{"compound": "GeAs2O4F2", "space_group": "C2/c", "method": "GGA-PBE", "ΔHf [eV/atom]": -1.62}
{"compound": "NiPt2B2", "space_group": "P63/mmc", "method": "r2SCAN meta-GGA", "shear modulus [GPa]": 78, "Young modulus [GPa]": 210}
{"compound": "Cs2Cu2TiSe4", "space_group": "P42/mcm", "method": "GGA-PBE", "ΔHf [eV/atom]": -0.98}
{"compound": "ZnMnVO4", "space_group": "Imma", "method": "r2SCAN+U", "ρ [g/cm^3]": 5.12}
{"compound": "BiHgS2Cl", "space_group": "C2/m", "method": "HSE06 hybrid DFT", "theoretical lowest direct bandgap [eV]": 2.56}
{"compound": "monoclinic NbTe2", "space_group": "C2/m", "experiment": "density 7.62 g/cm³", "method": "r2SCAN+rVV10", "ρ [g/cm^3]": 7.23, "E_hull (compound itself excluded from the hull) [meV per atom]": -53, "cohesive energy [eV/atom]": 4.47, "density of states at the Fermi level [per eV per atom]": 0.36}
{"compound": "Tl2HgI4", "space_group": "Fd-3m", "method": "r2SCAN+rVV10", "net magnetic moment μ [Bohr magnetons per atom]": 0.00}
{"compound": "Li3ZnScS4", "space_group": "Pm", "method": "GGA-PBEsol", "ΔHf [eV/atom]": -1.37}
{"compound": "CaZn2N2", "space_group": "P-3m1", "experiment": "band gap 1.8 eV (trigonal P-3m1, powder, 300 K, diffuse reflectance)", "method": "HSE06 hybrid DFT", "theoretical lowest direct bandgap [eV]": 1.86, "ρ [g/cm^3]": 5.36, "E_hull (compound itself excluded from the hull) [meV per atom]": -51}
{"compound": "Ag2AcBS4", "space_group": "I-42m", "method": "r2SCAN meta-GGA", "ρ [g/cm^3]": 5.99, "E_hull (compound itself excluded from the hull) [meV per atom]": 22, "cohesive energy [eV/atom]": 4.43}
{"compound": "Ra4TiSi3O12", "space_group": "Pm", "method": "HSE06 hybrid DFT", "atomic volume [Å3/atom]": 16.0}
{"compound": "CdAsP", "space_group": "P4322", "method": "HSE06 hybrid DFT", "theoretical lowest direct bandgap [eV]": 1.18}
{"compound": "ZrCoZnAl4", "space_group": "P4/mmm", "method": "r2SCAN meta-GGA", "ρ [g/cm^3]": 4.88, "E_hull (compound itself excluded from the hull) [meV per atom]": -5, "cohesive energy [eV/atom]": 4.24, "density of states at the Fermi level [per eV per atom]": 0.30}
{"compound": "Ra2GaNbO6", "space_group": "Fm-3m", "method": "DD-r2SCANH with spin-orbit coupling", "lowest direct band-to-band transition energy minus band gap in DD-r2SCANH [eV]": 0.11}
{"compound": "BaYFe4O7", "space_group": "P21", "method": "r2SCAN+U", "ΔHf [eV/atom]": -2.23}
{"compound": "CsCuF4", "space_group": "I4/mcm", "method": "r2SCAN meta-GGA", "ΔHf [eV/atom]": -2.20}